- trigonal GeNbTa in No. 156: GGA-PBEsol atomic volume 17.7 A^3/atom
- bcc potassium, -1.6% (110) biaxial strain: MACE-MPA-0 (machine-learned potential) atomic volume 73.7 A^3/atom [experiment: unstrained K (Im-3m): volume 72.23 Å³/atom (78 K, diffraction)]
- AlB2-type hafnium diboride: r²SCAN atomic volume 9.9 A^3/atom [experiment: volume 9.90 Å³/atom (diffraction)]
- alpha-germanium telluride in No. 160, external pressure of 2 GPa: GGA-PBE atomic volume 27.2 A^3/atom [experiment: GeTe (Fm-3m) at ambient pressure: volume 26.81 Å³/atom (diffraction)]
- scheelite strontium tungstate in No. 88: GGA-PBEsol atomic volume 14.5 A^3/atom
- orthorhombic CHfTi in No. 65: PET-MAD-S 1.6 (machine-learned potential) atomic volume 14.6 A^3/atom
- trigonal ordered Ga0.5Al0.5P in No. 156, +2% strain applied along the [0001] axis: GFN1-xTB (tight binding) atomic volume 22.2 A^3/atom
- cubic ClF3Li4 in No. 221: GGA-PBEsol atomic volume 10.5 A^3/atom
- Ta3TiC2 in P3m1: PET-OMat-S (machine-learned potential) atomic volume 13.8 A^3/atom
- AuCu3-type ScIn3 in Pm-3m: GGA-PBE atomic volume 23.4 A^3/atom [experiment: volume 22.18 Å³/atom (diffraction)]
- TiP in P63/mmc: GGA-PBE atomic volume 15.9 A^3/atom
- tetragonal ordered Hf0.5Zr0.5N in No. 123: LDA atomic volume 11.4 A^3/atom
- rock salt magnesium sulfide: PW91 atomic volume 17.9 A^3/atom [experiment: volume 17.61 Å³/atom (diffraction)]
- trigonal Ag2BaS2 in No. 164: PET-OMat-S (machine-learned potential) atomic volume 24.6 A^3/atom [experiment: volume 23.97 Å³/atom (diffraction)]
- cubic In3La in No. 221: rev-vdW-DF2 atomic volume 27.0 A^3/atom
- B2 AlIr in No. 221: LDA atomic volume 13.2 A^3/atom